[PBEsol] rhombohedral Sn₃Ge₄Si₃ (R3m), neutral germanium-on-tin antisite (Ge_Sn) (next to 1 Ge and 3 Si), 30-site supercell, all Δμ = 0 relative to the elemental phases: formation energy = -0.16 eV
[RPBE] hexagonal ZnLa₂P₂Te(112̄0) surface (P6̄m2), thickness t = 9.2 Å: calculated band gap = 1.15 eV
[MACE-MPA-0 (machine-learned potential)] monoclinic Cd₅SeTe₄ (Cm), antimony incorporated on the tellurium sublattice (Sb_Te) (site 3 of 4), substituted fraction x = 1/12: substitution energy = 1.10 eV
[PBEsol] trigonal ScIn₃Al₂N₆ (P3m1), neutral nitrogen-site vacancy (V_N) (site 6 of 6), 36-atom supercell: calculated widest gap near the Fermi level = 1.413 eV, calculated gap between filled and empty levels = 0.000 eV
[LDA] tetragonal SnPb₃O₄ (I4mm), freestanding sheet, 2-layer (remark: doubtful): ionization potential = 3.78 eV
[HSE06@PBE] orthorhombic InGaN₂(100) surface (Pmn2₁), thickness t = 8.4 Å: calculated smallest direct gap = 1.851 eV [experimental value: In0.5Ga0.5N (alloy, wurtzite, P63mc): band gap = 1.75 eV (film, 295 K, optical absorption)]
[LDA] cubic NiSiAs(110) surface (F4̄3m), thickness t = 9.9 Å: density of states within about 0.2 eV of the Fermi level = 0.454 states/eV per atom
[WC] trigonal Sn₃Ge₂Si (P3m1), aluminum incorporated on the tin sublattice (Al_Sn) (next to 3 Ge and 1 Sn), substituted fraction x = 1/12 (remark: doubtful: it includes the strain energy of another functional's geometry): substitution energy = 0.13 eV
[WC] InP, (110)-oriented film, around 10 angstroms thick, outermost indium swapped out for gallium (remark: doubtful): density of states within about 0.2 eV of the Fermi level = 0.525 states/eV per atom
[PBE] tetragonal NaAlGe (P4/nmm), hafnium incorporated on the sodium sublattice (Hf_Na), 25% Hf doping: density of states within about 0.4 eV of the Fermi level = 0.441 states/eV per atom
[rSCAN] rhombohedral SnSi₃ (R3m), neutral tin-on-silicon antisite (Sn_Si) (next to 3 Si and 1 Sn), 28-atom supercell, Si-rich conditions (remark: doubtful: it includes the strain energy of another functional's geometry): formation energy = -0.83 eV
[revPBE] tetragonal CoCu₂ (I4/mmm): net magnetic moment = 0.54 μB per atom
[r2SCAN] Cs3Sb2I9 (P-3m1): volume = 47.3 Å³ per atom [experimental value: volume = 46.04 Å³/atom (diffraction)]
[PBE] orthorhombic Ga₂AlPAs₂(010) surface (Imm2), thickness t = 6.0 Å: electron affinity = 4.92 eV
[PBE+D3(BJ)] monoclinic AlTaTe₄ (P2/m), freestanding sheet, 1-layer slab: formation energy = -0.13 eV per atom
[PBE] tetragonal MoFePtNi (P4mm) (remark: without LO-TO splitting): highest zone-center phonon frequency = 244 cm⁻¹